DFT results

Crystal  Space group  System  experiment  Method  Remark  top zone-centre optical mode [cm⁻¹]
Sn3GeO8  P2  -  -  PBEsol  without LO-TO splitting  730
Mg2SSe  R-3m  -1.2% biaxial strain in the (11-20) plane  -  PBEsol  without LO-TO splitting  349
SiTaTi  No. 62  -  -  MACE-MPA-0 (machine-learned potential)  without LO-TO splitting  401
BaCl2  No. 189  -  -  PBEsol  without LO-TO splitting  221
NZr  No. 194  [0001] axis strained uniaxially by -0.5%  -  r2SCAN  without LO-TO splitting  630
S2W  No. 194  biaxial ε∥ = +4.5%, (0001) plane  S2W (P63/mmc): highest zone-centre phonon 438 cm⁻¹ (at 300 K, by infrared reflectance, on a pressed pellet)  PBE+D3(BJ)  without LO-TO splitting  415
TaW  No. 65  -4.5% strain along [010], no Poisson relaxation  -  r2SCAN  without LO-TO splitting  213
Al2AsSb  No. 115  [110] axis strained uniaxially by -2%  -  PET-MAD-S 1.6 (machine-learned potential)  without LO-TO splitting  360
LuO4Ta  No. 13  -  -  CHGNet 0.3.0 (machine-learned potential)  without LO-TO splitting  774
GeSiSn2  No. 115  biaxial ε∥ = -0.5%, (001) plane  -  PBE+D3(BJ)  without LO-TO splitting  324
CdTe2Zn  No. 115  -  -  PBEsol  without LO-TO splitting  173
SbSeTh  No. 129  -  -  r2SCAN  without LO-TO splitting  169